Task: estimate the HSE06 result for Cd1 Na2 O4 Pb1 (space group P2/m, no. 10).
Answer: calculated smallest direct gap 1.982 eV

Q: What does HSE06 give for As2 Cs1 Mg3 P1 Zn1 (space group Pmm2, no. 25) (-1% biaxial strain in the (010) plane)?
A: The calculated smallest direct gap is 1.652 eV, the directionally averaged hole effective mass (harmonic mean) is 0.422 m₀ and the optical transition energy (median) is 4.771 eV.

Task: estimate the LAK result for SrZrN2 (space group I-42d) (at 1.5 GPa).
Answer: calculated smallest direct gap 3.173 eV

Task: estimate the HSE06 result for Br1 F1 Pb1 (space group Cmcm, no. 63) (started as Cmcm).
Answer: calculated smallest direct gap 3.782 eV

Task: estimate the HSE06 result for K2SiAsP (space group Ima2) (-2.4% uniaxial strain along [001]).
Answer: calculated smallest direct gap 2.355 eV, energy difference ΔE with respect to the unstrained lattice 1.675 meV atom⁻¹ and σ (uniaxial, tension positive) -0.783 GPa

Task: estimate the HSE06 result for Cd1 Cl12 Cs4 Sc2 (space group R-3m, no. 166).
Answer: calculated smallest direct gap 5.024 eV

Task: estimate the HSE06 result for Ge2 In2 S7 (space group C2/m, no. 12).
Answer: calculated smallest direct gap 0.781 eV

Task: estimate the HSE06 result for stannite Cu2CdSiTe4.
Answer: calculated smallest direct gap 1.308 eV and directionally averaged hole effective mass (harmonic mean) 0.227 m₀

Task: estimate the N12-SX result for C14H4S12 (space group P-1, no. 2) (-1.2% biaxial strain in the (010) plane).
Answer: calculated smallest direct gap 2.054 eV

Task: estimate the vdW-DF-cx result for Au2 Ca1 Ge1 S2 Se2 (space group C2, no. 5) (+2.4% biaxial strain in the (100) plane).
Answer: calculated smallest direct gap 1.302 eV

Task: estimate the HSE06@PBE result for BaCdAsF (space group P4/nmm).
Answer: calculated smallest direct gap 1.639 eV

Q: What does mBJ give for NaCl (space group R3m) (+1.5% biaxial strain in the (11-20) plane)?
A: The calculated smallest direct gap is 9.105 eV.
As measured, unstrained NaCl (Fm-3m) has a band gap of 8.8 eV (single crystal, approximate, from Wannier-Mott exciton series limit).

Q: What does HSE06 give for ferroelectric LiNbO3 (space group R3c)?
A: The calculated smallest direct gap is 5.153 eV.
Experiment gives it a smallest direct gap of 4.0 eV (single crystal, 298 K, direct transition).

Q: What does HSE06 give for Cd3Zn2Te5 (space group Cm) (+1.6% biaxial strain in the (100) plane, other dimensions held) (remark: doubtful: the k-mesh, or the interpolation on it, may be too coarse)?
A: The calculated smallest direct gap is 1.564 eV.
Experiment gives Zn0.40Cd0.60Te (alloy, F-43m) a band gap of 1.84 eV (film, 4.5 K, exciton photoluminescence plus binding energy).

Task: estimate the GW (G0W0@PBEsol) result for Ag1 O3 S1 (space group P21/m, no. 11).
Answer: calculated smallest direct gap 2.841 eV

Task: estimate the PBEsol result for Ag3AuZn2O8 (space group P-1) (on the lattice of Ag3AuCd2O8).
Answer: calculated smallest direct gap 0.966 eV

Task: estimate the PBEsol+D3(BJ) result for Ca2 Mg1 O3 (space group P-3m1, no. 164).
Answer: calculated smallest direct gap 4.495 eV

Task: estimate the PBEsol result for Cu1 Ga1 Si1 Te4 (space group I-4, no. 82).
Answer: calculated smallest direct gap 1.132 eV

Q: What does r2SCAN give for antifluorite Mg2Ge (space group Fm-3m, no. 225) (+2% uniaxial strain along [001], other dimensions held)?
A: The calculated smallest direct gap is 1.532 eV.
In the lab, unstrained Mg2Ge (antifluorite, Fm-3m) shows a smallest direct gap of 1.64 eV (E0 transition at k = 0, tentative assignment, electroreflectance).

Task: estimate the HSE06 result for Co4 Mg1 S8 Zn1 (space group F-43m, no. 216) (-3% biaxial strain in the (111) plane, other dimensions held).
Answer: calculated smallest direct gap 2.393 eV, energy difference ΔE with respect to the unstrained lattice 26.67 meV atom⁻¹ and mean biaxial stress (tension positive) -9.190 GPa

Task: estimate the HSE06 result for Ac1 Li2 Na1 P2 (space group P-3m1, no. 164).
Answer: calculated smallest direct gap 1.866 eV

Task: estimate the PBEsol result for Cd1 Mg4 S3 Te2 (space group Imm2, no. 44).
Answer: calculated smallest direct gap 1.511 eV

Task: estimate the HISS result for C3H6N8 (space group P-1) (+2% biaxial strain in the (001) plane, other dimensions held).
Answer: calculated smallest direct gap 5.973 eV

Q: What does HSE06+D3 give for C2 N2 (space group Pbca, no. 61) (+2% biaxial strain in the (001) plane, other dimensions held)?
A: The calculated smallest direct gap is 6.298 eV.